| Compound | Space group | System | Functional | Remark | Result | lab value |
|---|---|---|---|---|---|---|
| KCdSb | P4/nmm | -3% biaxial strain in the (001) plane, other dimensions held | GGA-PBEsol | - | elastic strain energy 13.52 meV/atom; average of the two in-plane principal stresses (tension taken as positive) -2.267 GPa | - |
| Th2Zn17 intermetallic | R-3m, No. 166 | - | MACE-MPA-0 (machine-learned potential) | - | minimum optical phonon frequency ω_min at the Γ point (imaginary modes negative) 63.66 1/cm | - |
| wurtzite cadmium(II) selenide | - | - | PBEsol+D3 | - | Voigt–Reuss–Hill shear modulus 13.97 GPa; isotropic Young's modulus in the Voigt–Reuss–Hill (VRH) scheme 38.82 GPa; second-order elastic constant C11 78.10 GPa; second-order elastic constant C12 51.84 GPa; second-order elastic constant C13 44.75 GPa | shear modulus 15 GPa (polycrystal, 298 K), Young's modulus 41 GPa (polycrystal, 298 K), C11 70.46 GPa (hexagonal, single crystal, 298 K), C12 45.2 GPa, C13 39.3 GPa (at room temperature, on a single crystal) |
| α-trisilicon tetranitride | - | - | r²SCAN0 | - | computed minimum vertical band gap 7.325 eV | optical gap 5.6 eV (powder, diffuse reflectance edge) |
| CuAlSiO4 | I212121 | at 3 GPa | PET-OMat-S (machine-learned potential) | - | V/N 10.9 Å³ per atom | - |
| WSn2S6 | P-3m1 | - | rVV10 | - | ρ_calc 5.167 g/cm3; avg. NN distance rNN 2.558 Å; lattice constant a 3.603 Å; c-axis lattice parameter 17.54 Å; mean W-site bond distance (CN = 6) 2.504 Å | - |
| Hf3ZrO8 (hafnium zirconium oxide) | P-4m2, No. 115 | - | HSE | - | computed band gap Eg 6.07 eV | - |
| gallium mononitride | - | - | GFN1-xTB (tight binding) | without LO-TO splitting | highest-frequency Γ mode without LO–TO splitting 462 1/cm | highest zone-centre phonon 692 cm⁻¹ (300 K, inelastic x-ray scattering) |
| clinoenstatite (MgSiO3) | P21/c | -0.8% biaxial strain in the (010) plane | rigid-ion Morse (force field) | - | elastic strain energy 0.922 meV/atom; average of the two in-plane principal stresses (tension taken as positive) -1.762 GPa | - |
| LaYAl2O6 (lanthanum yttrium aluminum oxide) | Imm2, No. 44 | -4.5% uniaxial strain along [001], other dimensions held | GGA-PBE | - | computed minimum vertical band gap 4.260 eV | - |
| Ruddlesden–Popper Li2La2Ti3O10 | - | at 12 GPa | r²SCAN+rVV10 | - | electron band mass 0.61 m_e | - |
| NaMgF3 | Pm-3m | - | PBE+D3(BJ) | - | Voigt–Reuss–Hill shear modulus 45.44 GPa; isotropic Young's modulus in the Voigt–Reuss–Hill (VRH) scheme 113.6 GPa; second-order elastic constant C11 156.9 GPa; second-order elastic constant C12 34.88 GPa; second-order elastic constant C44 37.25 GPa | NaMgF3 (orthorhombic perovskite, Pnma): shear modulus 46.7 GPa (single crystal, 298 K, isotropic average) |
| SiCO4 | P21, No. 4 | +0.8% biaxial strain in the (010) plane | r²SCAN | - | lattice constant a 4.392 Å; lattice constant b 7.440 Å; c-axis lattice parameter 4.517 Å; ρ_calc 2.679 g/cm3; avg. NN distance rNN 1.414 Å; d_min(C–first shell) 1.365 Å | - |
| ScBa2Cu3O7 (scandium barium copper oxide) | Pmmm, No. 47 | - | MACE-MPA-0 (machine-learned potential) | - | bulk modulus 81 GPa | - |
| cubic sodium wolframate | - | +2.4% biaxial strain in the (001) plane | DFT-LDA | - | harmonic average of the effective mass of holes over crystal directions 4.248 m_e | - |
| In3P2As | P3m1 | - | GGA-PBEsol | - | Voigt–Reuss–Hill shear modulus 30.36 GPa; isotropic Young's modulus in the Voigt–Reuss–Hill (VRH) scheme 78.46 GPa; second-order elastic constant C11 110.1 GPa; second-order elastic constant C12 42.73 GPa; second-order elastic constant C13 35.69 GPa; second-order elastic constant C33 117.3 GPa | - |
| Ag5PdSn2 intermetallic | Pmm2, No. 25 | - | GGA-PBE | - | formation energy from the elements -0.10 eV per atom | - |
| K2CoSe2 | Ibam | spins ferromagnetic | GGA-PBEsol | - | net magnetic moment μ 0.60 μ_B/atom | - |
| SrCaGaTaO6 | I-4, No. 82 | +1.2% biaxial strain in the (001) plane | GGA-PBEsol | doubtful | electron band mass 2.00 m_e | - |
| SiSn | Pm-3m, No. 221 | - | PET-OMAD-S (machine-learned potential) | - | ΔE relative to R3m 231.9 meV/atom | - |
| Ag3Zn intermetallic | Pm-3m, No. 221 | - | GGA-PBEsol | - | Poisson's ratio from the Hill-averaged bulk and shear moduli 0.367; aggregate compressional wave velocity VP 3.998 km s⁻¹; polycrystalline transverse sound velocity 1.831 km s⁻¹; ΘD (elastic) 243.9 K | - |
| Ba2YInSe5 (barium yttrium indium selenide) | Cmc21, No. 36 | +0.5% biaxial strain in the (001) plane | r²SCAN | - | electron band mass 0.25 m_e | - |
| cubic strontium titanium oxide | Pm-3m, No. 221 | at 6 GPa | GGA-PBE | - | electron band mass 0.55 m_e | SrTiO3 (Pm-3m): electron mass 1.8 mₑ (roughly, a density-of-states mass, at light doping, below 9 K, from the electronic specific heat, on Nb-doped single crystals) |
| In2PAs | R3m, No. 160 | - | GGA-PBE | - | V/N 28.0 Å³ per atom | - |
| CoNiO4 (cobalt nickel oxide) | R-3m, No. 166 | - | PBE+D3(BJ) | - | computed band gap Eg 0.00 eV | - |
| α-SnCN2H5I3 | Amm2, No. 38 | +3% uniaxial strain along [010], other dimensions held | mBJ | - | computed band gap Eg 1.23 eV | - |
| Al3NPAs | P3m1, No. 156 | -2.4% biaxial strain in the (0001) plane | HSE | - | computed band gap Eg 0.00 eV | - |
| hexagonal zinc monoselenide | - | +1.5% biaxial strain in the (0001) plane | PBE0@PBE | - | computed minimum vertical band gap 2.834 eV | unstrained ZnSe (wurtzite, P63mc): band gap 2.83 eV (300 K) |
| hafnium zirconate | Pc, No. 7 | +1% biaxial strain in the (010) plane | GGA-PBEsol | - | V/N 11.7 Å³ per atom | - |
| B2 RuTi | Pm-3m, No. 221 | - | GGA-PBEsol | - | bulk modulus 234 GPa | - |
| PbHg4Se5 (lead mercury selenide) | Imm2, No. 44 | - | HSE06@PBE | - | computed band gap Eg 1.05 eV | - |
| Al3P2As | Pmm2 | +1.2% shear strain between [001] and [100] | PET-MAD-S 1.6 (machine-learned potential) | - | elastic strain energy 0.597 meV/atom; shearing stress (τ) 0.729 GPa | - |